Ge4MoW (P4/mmm, No. 123) | rMS-RPBEl | cell volume per atom: 15.0 Å^3/atom
AuZn2 (C2/m, No. 12) | HSE12s | cell volume per atom: 15.8 Å^3/atom
BIn2P3 (I-4m2, No. 119), +1.5% uniaxial deformation along [001] | TPSS | cell volume per atom: 20.8 Å^3/atom
GaAlIn2NAs3 (Pmm2) | optB88-vdW | cell volume per atom: 23.1 Å^3/atom
F6RbRhSr (P312, No. 149) | AM05 | cell volume per atom: 17.3 Å^3/atom
Mn5SSe3Te (R3m, No. 160) | SevenNet-l3i5 (machine-learned potential) (remark: not the ground state) | cell volume per atom: 26.4 Å^3/atom
tungsten dinitride (Fd-3m, No. 227) | DFT-PBEsol | cell volume per atom: 25.8 Å^3/atom [measured: WN2 (R-3m): volume = 13.18 Å³/atom (diffraction)]
Ni2P2Ti (P-3m1, No. 164) | DFT-r2SCAN | cell volume per atom: 13.2 Å^3/atom
AsGa2In2P2Sb (P2, No. 3), under biaxial strain of -1% in the (100) plane | DFT-r2SCAN | cell volume per atom: 25.4 Å^3/atom
AuCa2Pd (Fm-3m, No. 225), under biaxial strain of +1% in the (110) plane | PET-OMat-S (machine-learned potential) | cell volume per atom: 23.6 Å^3/atom
I6InRb2Sb (R3, No. 146), at a pressure of 1 GPa | DFT-HSE06 | cell volume per atom: 44.4 Å^3/atom
Al5NiY3 (P-62m, No. 189) | DFT-HSE06 | cell volume per atom: 20.0 Å^3/atom
Sc3GaO6 (P-3m1) | DFT-HSE06 | cell volume per atom: 11.9 Å^3/atom
CaLi2Sr3 (P4/mmm, No. 123) | BEEF-vdW | cell volume per atom: 41.9 Å^3/atom
AlGa2In3P6 (C2/m, No. 12) | DFT-r2SCAN | cell volume per atom: 18.6 Å^3/atom
IrIn2 (Fm-3m) | AM05+SOC | cell volume per atom: 21.0 Å^3/atom
GeSi2Ti2 (Immm, No. 71) | LAK | cell volume per atom: 15.6 Å^3/atom
Ag2Au4La5Y (I4mm, No. 107) | DFT-HSE06 | cell volume per atom: 26.8 Å^3/atom
Ga4S3Te (P3m1, No. 156), under biaxial strain of -0.75% in the (0001) plane | vdW-DF2 | cell volume per atom: 26.6 Å^3/atom
AgCl6Ta (R-3, No. 148), at a pressure of 1.5 GPa | HISS | cell volume per atom: 24.1 Å^3/atom
HgTe5Zn4 (R3m, No. 160), at a pressure of 1 GPa | PET-OMat-S (machine-learned potential) | cell volume per atom: 30.2 Å^3/atom
zinc-blende MgSe (F-43m), -0.8% biaxial strain in the (001) plane | vdW-DF-C09 | cell volume per atom: 26.5 Å^3/atom
Al2BGa3P6 (P3m1, No. 156) | BEEF-vdW | cell volume per atom: 19.4 Å^3/atom
Ca2CuGe2Ni (P-4m2, No. 115) | PET-OMat-S (machine-learned potential) | cell volume per atom: 19.9 Å^3/atom
AuGa3Ge2Mg3 (P-62m, No. 189) | DFT-PBEsol | cell volume per atom: 18.2 Å^3/atom
AlGaIr2 (P4/mmm, No. 123) | DFT-r2SCAN | cell volume per atom: 13.6 Å^3/atom
SnGeO4 (I-4m2), at 20 GPa | DFT-r2SCAN | cell volume per atom: 11.0 Å^3/atom
rhombohedral LaGaO3 (R-3c) | DFT-r2SCAN | cell volume per atom: 11.8 Å^3/atom [measured: volume = 11.91 Å³/atom (diffraction)]
Cd2Zn2S3Se (Pmm2) | DFT-r2SCAN | cell volume per atom: 23.1 Å^3/atom
Si2Sb2TeSe5 (P1), at 1 GPa | r²SCAN+D3(BJ) | cell volume per atom: 26.5 Å^3/atom
epsilon-indium(II) selenide | r²SCAN+D3(BJ) | cell volume per atom: 29.6 Å^3/atom
HgTe2Zn (P3m1, No. 156), under biaxial strain of +1.5% in the (11-20) plane | WC | cell volume per atom: 32.4 Å^3/atom